Simulation summary

zinc bismuth iodide (Zn₃BiI₃) [Pm, monoclinic] | PBEsol | unit-cell edge length a 7.231 Å | lattice parameter b 4.440 Å | c-axis lattice parameter 7.546 Å | ρ 5.386 g/cm³ | mean NN distance 2.648 Å | conventional unit cell angle β 90.98 degrees
intermetallic YZrAl₄ [F4̄3m, cubic] | PET-OMat-S (machine-learned potential) | G_H 77.01 GPa | E_Hill 181.2 GPa | c11 198.8 GPa | c12 40.68 GPa | c44 75.66 GPa | ν (Hill average) 0.177
platinous bromide (PtBr₂) [P2₁/c, monoclinic] | PET-OMat-S (machine-learned potential) | formation enthalpy -0.38 eV per atom; vs experiment: PtBr2 (phase not stated): formation enthalpy = -82 kJ/mol (298 K)
lanthanum tin oxide (La₃SnO) [Pm3̄m, cubic], biaxial ε_∥ = -0.8%, (001) plane | AM05 | near-Fermi-level density of states (DOS, window half-width ≈ 0.2 eV) 0.943 states/eV per atom | total energy per atom referenced to zero strain 1.734 meV/atom | mean in-plane stress σ_∥ (positive = tensile) -1.320 GPa
KAgZn₃SO₃ [Cm, monoclinic] | PBEsol (remark: doubtful: the cell and its end members may not have kept one structure) | excess enthalpy over a mechanical mixture of Cm KAgZn₃O₄ and Cm KAgZn₃S₄ 34.73 meV/atom
MgCd₄S₂Se₃ [Imm2, orthorhombic] | PBEsol (remark: doubtful) | average ε_∞ 6.599 | long-wavelength refractive index n_∞ averaged over polarisation directions 2.569
CaF2-type PtGa₂ | HSE06 | near-Fermi-level density of states (DOS, window half-width ≈ 0.2 eV) 0.318 states/eV per atom | mean magnitude of the group velocity on the Fermi surface 12.78 10⁵ m/s
α-cadmium indium selenide | r2SCAN | frequency of the lowest Γ-point optical mode (negative values denote imaginary frequencies) 50.97 cm-1 | average ε_∞ 6.577 | long-wavelength refractive index n_∞ averaged over polarisation directions 2.564
zirconium tungsten silicide (ZrW₂Si₂) [P4/mbm, tetragonal], at the lattice parameters of ZrTa₂Si₂ | r2SCAN+SOC | near-Fermi-level density of states (DOS, window half-width ≈ 0.2 eV) 0.593 states/eV per atom
MgCdPb₄S₂Se₄ [Cm, monoclinic] | PET-MAD-S 1.6 (machine-learned potential) | V/N 27.9 Å³ per atom
intermetallic NbNi₂Al [P4/mmm, tetragonal], at the lattice parameters of NbPd₂Al | PBEsol | phonon-limited in-plane resistivity ρ_ab at room temperature 21.77 μΩ cm | e-ph resistivity at room temperature (I ∥ c) 34.97 μΩ cm | λ 0.569 | electron mean free path at room temperature 4.113 nm; vs experiment: unstrained NbNi2Al (Fm-3m): electron–phonon coupling constant = 0.52 (by McMillan's formula, McMillan formula)
TeAsBr [P3m1, trigonal] | HSE06+D3(BJ) | electron effective mass 0.25 m_0
KGeAs [P3m1, trigonal] | PBEsol | c33 48.65 GPa | c44 18.73 GPa | ν (Hill average) 0.254 | longitudinal acoustic velocity (polycrystalline average) 3.980 km s⁻¹ | polycrystalline transverse sound velocity 2.286 km s⁻¹ | elastic Debye temperature θ_D 253.0 K
Cs₃TeO₄H [P4̄3m, cubic] | HSE06 | V/N 27.6 Å³ per atom
Ca₃BSbO₃ [P6₃/mmc, hexagonal] | r2SCAN | V/N 18.2 Å³ per atom
intermetallic VNi [P2₁/m, monoclinic], +0.8% uniaxial strain parallel to [010] | r2SCAN | calculated bandgap 0.00 eV